DFT results

CdMn3O4 (R-3m, No. 166), start: r²SCAN
functional: DFT (r²SCAN)
r²SCAN bandgap before the G₀W₀ correction: 0.39 eV

KLi2Be3P3 (P21/m)
functional: DFT-r2SCAN
ΔEf: -0.6 eV per atom

B2As (C2/m)
functional: r²SCAN, on the structure from r²SCAN
electronic contribution to the dielectric constant (r2SCAN): 8.42

CrMn (P4/mmm, No. 123)
functional: DFT-r2SCAN
largest atomic magnetic moment: 3.89 μ_B
magnetization: 0.07 T
magnitude of the spin polarization at the Fermi level: 7 %

Ni2In-type MnCoSi (P63/mmc)
functional: DFT-PBE
ΔEf: -0.4 eV per atom

K2O7S2 (P1, No. 1)
functional: DFT-PBE
average volume per atom: 18 Å³ per atom
measured: K2O7S2 (C2/c): volume 14.95 Å³/atom (diffraction)

layered perovskite LaLiO4Ti
functional: DFT-r2SCAN
average volume per atom: 12 Å³ per atom
measured: volume 12.28 Å³/atom (diffraction)

CoHg2Pd3Se6 (P-3m1, No. 164)
functional: DFT-r2SCAN
average volume per atom: 20 Å³ per atom

LuPd2Sn (Fm-3m, No. 225)
functional: DFT-r2SCAN
shear modulus μ: 32 GPa
Young's modulus E: 90 GPa

CdCsI3 (R-3m, No. 166)
functional: DFT-HSE06
computed band gap: 1.6 eV

H6LaNi2 (P6/mmm, No. 191)
functional: DFT-r2SCAN
average volume per atom: 8 Å³ per atom

HfO6Pb2Ti (Pmm2, No. 25)
functional: DFT-HSE06
computed band gap: 3.4 eV

I3LiZn (C2221, No. 20)
functional: r²SCAN+rVV10
shear modulus μ: 6 GPa
Young's modulus E: 17 GPa

Li3Si (P2/m)
functional: DFT-PBE
ΔEf: -0.3 eV per atom

AsMn2Pd3 (P-3m1, No. 164), double counting: fixed, kelvin: 600
functional: PBEsol+DMFT at 600 K with a fixed double counting, paramagnetic
DMFT gap in the paramagnetic phase: 0.0 eV
maximum persistent local moment μ_loc (one Cartesian component, paramagnetic DMFT): 4.1 μ_B
largest DMFT instantaneous on-site magnetic moment (z component): 4.13 μ_B

IrNa2Si3 (P63/mmc, No. 194)
functional: DFT-r2SCAN
computed band gap: 0.0 eV